Simulation summary

1. La2W4SiGe3C2 [I4mm], -1.6% uniaxial strain along [110]: rev-vdW-DF2 density of states within about 0.4 eV of the Fermi energy 0.455 states/eV per atom
2. LaFe2C2 [Fmmm]: TM density of states within about 0.4 eV of the Fermi energy 0.748 states/eV per atom
3. Pd8B3C [P422]: PBEsol+SOC density of states within about 0.4 eV of the Fermi energy 0.391 states/eV per atom
4. SrCaAg2Cu2Si4 [C222]: PBEsol density of states within about 0.4 eV of the Fermi energy 0.320 states/eV per atom, VRH shear modulus G 49.37 GPa, Young's modulus (Voigt–Reuss–Hill average) 125.7 GPa, maximum phonon frequency at Γ (simulation cell) 412.5 cm^-1, E_mix (ref. SrAgCuSi2 and CaAgCuSi2, both I-4m2) 3.810 meV atom⁻¹, ν (Hill average) 0.273
5. YMn2Si2 [Fmmm]: r²SCAN+rVV10 density of states within about 0.4 eV of the Fermi energy 0.530 states/eV per atom, electron spin polarization in an energy window around EF -26.07 %, max. atomic spin moment ms 2.427 μB; vs experiment: YMn2Si2 (I4/mmm): ordered moment = 2.4 μB (for Mn)
6. fcc Rh: r²SCAN density of states within about 0.4 eV of the Fermi energy 1.353 states/eV per atom, VRH shear modulus G 162.4 GPa, Young's modulus (Voigt–Reuss–Hill average) 409.2 GPa, elastic constant C11 448.5 GPa, elastic constant C12 201.1 GPa, elastic constant C44 194.9 GPa; vs experiment: shear modulus = 153 GPa, Young's modulus = 386 GPa (fcc), C11 = 412.6 GPa (single crystal, 300 K), C12 = 194 GPa (single crystal), C44 = 184 GPa (single crystal)
7. Ti2TaMoNb2C6 [C2]: rMS-RPBEl density of states within about 0.4 eV of the Fermi energy 0.331 states/eV per atom
8. Ca2PdPtGa4Sn2 [Amm2]: PBEsol density of states within about 0.4 eV of the Fermi energy 0.357 states/eV per atom, VRH shear modulus G 22.46 GPa, Young's modulus (Voigt–Reuss–Hill average) 61.00 GPa, maximum phonon frequency at Γ (simulation cell) 219.3 cm^-1, E_mix (ref. CaPdGa2Sn and CaPtGa2Sn, both I4mm) 0.445 meV atom⁻¹, ν (Hill average) 0.358
9. NbTi5C6 [P-3m1]: optB86b-vdW density of states within about 0.4 eV of the Fermi energy 0.226 states/eV per atom
10. Rh3Pd3Zn3InGa2 [Cmm2], at 8 GPa: WC density of states within about 0.4 eV of the Fermi energy 0.338 states/eV per atom
11. NiCo4 [I4/m]: LDA density of states within about 0.4 eV of the Fermi energy 1.248 states/eV per atom, electron spin polarization in an energy window around EF -51.89 %, max. atomic spin moment ms 1.624 μB
12. Zr4C3O [Pm-3m]: MS2 density of states within about 0.4 eV of the Fermi energy 0.255 states/eV per atom
13. Ta6CN5 [P-6m2]: vdW-DF-cx density of states within about 0.4 eV of the Fermi energy 0.275 states/eV per atom
14. Cs4CdHgBr2 [Amm2]: optB88-vdW density of states within about 0.4 eV of the Fermi energy 0.467 states/eV per atom, E_mix (ref. Cs2HgBr and Cs2CdBr, both Cmcm) -0.879 meV atom⁻¹
15. Pd9Al2Cd [P-3m1]: r²SCAN density of states within about 0.4 eV of the Fermi energy 0.765 states/eV per atom
16. PdZnAs [F-43m]: HSE06 density of states within about 0.4 eV of the Fermi energy 0.297 states/eV per atom
17. TiMo3S4Te4 [P3m1], +1% uniaxial strain along [11-20]: HSE06+D3(BJ) density of states within about 0.4 eV of the Fermi energy 0.183 states/eV per atom, strain-induced change in total energy 0.752 meV atom⁻¹, uniaxial normal stress (compression negative) 1.410 GPa
18. Hf3TiZr4N2 [Fmmm]: PBEsol density of states within about 0.4 eV of the Fermi energy 0.862 states/eV per atom, VRH shear modulus G 79.67 GPa, Young's modulus (Voigt–Reuss–Hill average) 203.2 GPa, maximum phonon frequency at Γ (simulation cell) 544.6 cm^-1, E_mix (ref. Hf2Zr2N and Ti2Zr2N, both P4/mmm) 6.591 meV atom⁻¹, ν (Hill average) 0.275
19. SrTaO2 [C2/m]: PBEsol density of states within about 0.4 eV of the Fermi energy 0.492 states/eV per atom, maximum phonon frequency at Γ (simulation cell) 430.3 cm^-1
20. Hf6Nb2MoIn3 [Cmmm]: AM05 density of states within about 0.4 eV of the Fermi energy 0.808 states/eV per atom
21. AlB2-type VB2 [P6/mmm]: r²SCAN density of states within about 0.4 eV of the Fermi energy 0.372 states/eV per atom, direction-averaged ωp 6.154 eV, basal-plane Drude plasma energy ħω_p 5.792 eV, bare c-axis plasma frequency ωp,c 6.819 eV, ⟨ρλ⟩ (orientational average) 7.231 10⁻¹⁶ Ω m², (ρλ)_ab 7.932 10⁻¹⁶ Ω m²
22. Na2K [P63/mmc]: PBEsol density of states within about 0.4 eV of the Fermi energy 0.564 states/eV per atom, VRH shear modulus G 3.06 GPa, Young's modulus (Voigt–Reuss–Hill average) 7.86 GPa, elastic constant C11 10.50 GPa, elastic constant C12 4.27 GPa, elastic constant C13 3.38 GPa
23. AlSnSe2 [I4/mcm]: TM density of states within about 0.4 eV of the Fermi energy 0.296 states/eV per atom
24. HfFe5S6 [P-31m]: optPBE-vdW (remark: not the ground state) density of states within about 0.4 eV of the Fermi energy 0.893 states/eV per atom, electron spin polarization in an energy window around EF -30.29 %, max. atomic spin moment ms 2.722 μB